Computed values

compound; space group; system; functional; remark; calculated band gap [eV]; experimental value
Ge1 Te4 Zr1; Cmc2₁; (110) surface, 3.8 Å film; HSE06@PBE; -; 2.02; bulk Ge1 Te4 Zr1 (Cmc21): band gap 0.5 eV (photoresponse onset)
Br1 Mo1 P1; P6₃mc; two-dimensional crystal, 3 layers; HSE03; doubtful: the step to a band edge, which was taken from another method's bands, may not hold here; 0.00; -
Al4 Cd1 O8 Zn1; F4̄3m; -; DFT (r2SCAN); -; 3.88; -
1T-SnSe2; P-3m1; sheet, 5 layers; PBE+D3; -; 0.51; bulk SnSe2 (1T layered hexagonal (trigonal), P-3m1): band gap 1.21 eV (77.6 K, scanning tunneling spectroscopy)
Cd1 O8 Rh4 Zn1; F4̄3m; -; MS2; -; 1.34; -
Fe2 Mn1; Fmmm; (001) surface, 17.8 Å film; DFT-PBEsol; -; 0.00; -
Au1 Pd1; -; slab cut parallel to the (112̄0) plane, about 8 Å thick, with Zn for the outermost Au; DFT (LDA); -; 0.00; -
alpha-cristobalite SiO₂; -; (001) surface, 8.9 Å film; DFT-PBE; -; 3.59; bulk SiO2 (hexagonal, P3121): band gap 8.9 eV (direct)